GGA-PBEsol gives Co₂Cu₄AgMg (Pmm2) a volume of 12.5 Å³/atom. MACE-MPA-0 (machine-learned potential) gives ordered In₀.₅Ga₀.₅As₀.₅Sb₀.₅ (Pmmn) (remark: doubtful) a volume of 24.7 Å³/atom. Experiment gives unstrained In (I4/mmm) a volume of 25.49 Å³/atom (diffraction). PET-OMat-S (machine-learned potential) predicts that body-centered tetragonal indium (ε_[001] = +2%, uniaxial) has a volume of 27.5 Å³/atom. r²SCAN gives TiAuAl (P6₃/mmc) a volume of 16.2 Å³/atom.